Calculated properties

HSE06@PBE predicts that a neutral Ar interstitial defect (Ar_{i}) in ordered Ge0.5Si2.5N4 (Pm) (periodic cell with 28 atoms) has a calculated largest gap near EF of 5.486 eV and a calculated energy gap between occupied and unoccupied states of 5.486 eV.
HSE06 predicts that Au replacing Ag (AuAg) in pyrochlore silver antimonate (1 of 8 replaced) has a calculated largest gap near EF of 1.460 eV and a calculated energy gap between occupied and unoccupied states of 1.460 eV. Measurements on undoped AgSbO3 (Fd-3m) find a band gap of 2.3 eV (powder, spectroscopic ellipsometry).